Simulation summary

Pb2SnTiO6 in R3m by r2SCAN => cell length a 5.687 Å, length of lattice vector c 14.02 Å
WRe2O9 in P4/mmm, nitrogen substitutional on oxygen (site 1 of 4), N doping level: 11.1% by r2SCAN => cell length a 3.756 Å
BaTi2As2O in P4/mmm by PBEsol => cell length a 4.013 Å, length of lattice vector c 7.241 Å [lab value: a = 4.046, c = 7.272 Å (powder)]
ordered CuCoAs0.5Sb0.5 in P4mm by PBE => cell length a 3.863 Å, length of lattice vector c 5.856 Å
HfC in P63mc by PBEsol => cell length a 3.780 Å, length of lattice vector c 9.238 Å, ρ_calc 11.07 g/cm3, average nearest-neighbor distance 2.182 Å, minimum interatomic distance 2.179 Å [lab value: HfC (NaCl type, Fm-3m): density 12.6 g/cm³]
TiSnS4 in P2/m, gallium substitutional on tin, 1 in every 4 substituted by PBE+D3(BJ) => cell length a 5.489 Å, unit-cell parameter b 3.504 Å, length of lattice vector c 6.223 Å, average distance from the impurity site to the 6 nearest atoms 2.475 Å, atomic volume change ΔΩ/Ω_0 -2.552 %
TaWMoSi6 in Fmm2 by r2SCAN => cell length a 4.571 Å, unit-cell parameter b 7.912 Å, length of lattice vector c 13.70 Å, ρ_calc 8.433 g/cm3, average nearest-neighbor distance 2.618 Å, minimum interatomic distance 2.609 Å
ordered In0.6Ga0.4P0.6As0.4 in Cm, germanium substitutional on phosphorus (site 3 of 3), 1 in every 9 substituted by PBE => cell length a 13.82 Å, unit-cell parameter b 4.141 Å, length of lattice vector c 10.22 Å, average distance from the impurity site to the 4 nearest atoms 2.563 Å, atomic volume change ΔΩ/Ω_0 0.800 %